LiSr2NH2 [Pnma] by r2SCAN → formation energy -0.62 eV/atom
thallium(III) fluoride (TlF$_3$) [Pnma, no. 62] by r2SCAN → formation energy -2.01 eV/atom [experiment: formation enthalpy -136.9 kcal/mol (298 K)]
SrPd3O6 [Cmmm] by r2SCAN → formation energy -1.09 eV/atom
BaMg(SO4)2 [R-3] by r2SCAN → formation energy -2.28 eV/atom
La3ZnAlS7 [P63] by r2SCAN → formation energy -2.02 eV/atom
Sr4Al6WO16 [I-43m] by r2SCAN → formation energy -3.21 eV/atom
MnSO4·5H2O [P-1] by r²SCAN+U+rVV10 → formation energy -1.31 eV/atom [experiment: formation enthalpy -2550 kJ/mol for MnH10SO9 (at 298 K)]
InSbSe$_2$ [R$\bar{3}$m, no. 166] by r²SCAN+rVV10 → formation energy -0.32 eV/atom
CuInSSe [I2$_1$2$_1$2$_1$, no. 24] by r2SCAN → formation energy -0.59 eV/atom
CaNb4O8 [Cm] by r2SCAN → formation energy -2.88 eV/atom
PbRb$_2$Te$_6$Th$_2$ [C2/m, no. 12] by r²SCAN+rVV10 → formation energy -1.27 eV/atom
PtSSe [P3m1, no. 156] by r²SCAN+rVV10 → formation energy -0.43 eV/atom
Ba$_2$Cu$_2$NbNdO$_8$ [P4/mmm, no. 123] by r2SCAN → formation energy -2.59 eV/atom
MnRb$_2$S$_2$ [Ibam, no. 72] by r²SCAN+rVV10 → formation energy -1.34 eV/atom
ZnFeF$_5$·2H$_2$O [Imma, no. 74] by r²SCAN+U → formation energy -1.93 eV/atom
pyrochlore Ca$_2$Ir$_2$O$_7$ by r2SCAN → formation energy -1.79 eV/atom